First-principles data

r²SCAN run on As1 Br1 Li2 Rb2 (R3m, rhombohedral) (remark: doubtful: it includes the strain energy of another functional's geometry) finished: ΔHf = -0.8 eV per atom
PET-MAD-S 1.6 (machine-learned potential) run on C1 In1 Ti2 (P63/mmc, hexagonal), uniaxially strained by +2.25% along [11-20] finished: atomic volume = 15 A^3/atom
PBEsol run on Bi1 Cu1 Li1 Rh1 (F-43m, cubic) finished: ΔHf = -0.1 eV per atom
WC run on hexagonal La2O3 (P-3m1), -0.75% biaxial strain in the (10-10) plane finished: theoretical E_gap = 3.7 eV; vs measured: unstrained La2O3 (P-3m1): band gap = 5.4 eV
rev-vdW-DF2 run on hexagonal boron nitride, uniaxially strained by +1.5% along [0001] finished: conduction-band effective mass = 0.55 m_0
PBE run on Mo1 O6 Re1 (P21/m, monoclinic) finished: atomic volume = 14 A^3/atom
HSE06@PBE run on β-YDS (C2/m, monoclinic), uniaxially strained by +3% along [001] finished: theoretical lowest direct bandgap = 6.719 eV
LDA run on S8 Sn3 Zr1, freestanding sheet, εyy = +1.5%, other strain components zero, y in-plane and ⊥ shortest lattice vector (remark: doubtful: the differences between the cells may be largely numerical noise or rounding) finished: harmonic average of the effective mass of holes over crystal directions = 0.360 m_0
AM05 run on Ba (P6/mmm) (remark: doubtful: it includes the strain energy of another functional's geometry) finished: energy relative to bcc = 172.2 meV per atom
LDA run on Al2 Co1 Ru1 (P4/mmm, tetragonal) finished: near-Fermi-level density of states (DOS, window half-width ≈ 0.2 eV) = 0.572 states/eV per atom, Fermi-surface average of vF = 3.786 10⁵ m/s
PBE run on Au2 Li1 Sb2 (I4/mmm, tetragonal) finished: ΔHf = -0.1 eV per atom
PBEsol run on Te8 W1 Zr1 (P422, tetragonal), -1% biaxial strain parallel to (110) finished: unit cell dimension a = 6.462 Å, unit-cell edge length c = 6.813 Å, mass density = 7.564 g/cc, average nearest-neighbor distance = 2.836 Å, minimum first-shell distance around Zr = 2.935 Å, first-shell Zr bond distance (max.) = 2.937 Å
PBE+D3(BJ) run on Al1 Bi1 O3 (R3m, rhombohedral) finished: static dielectric constant ε0 = 51; vs measured: Al1 Bi1 O3 (rhombohedral, R3c): static permittivity = 94.2 (ceramic, 298 K)
PBE run on Mg3Zn5Te8 (Pm) finished: mean bond length between the Te site and its 4 nearest neighbours = 2.736 Å
MS2 run on rocksalt gallium monophosphide (Fm-3m, cubic) finished: atomic volume = 17 A^3/atom; vs measured: GaP (F-43m): volume = 20.24 Å³/atom (diffraction)
PBE run on Ca2NiWO6 (Fm-3m) (remark: doubtful) finished: harmonic average of the effective mass of holes over crystal directions = 0.689 m_0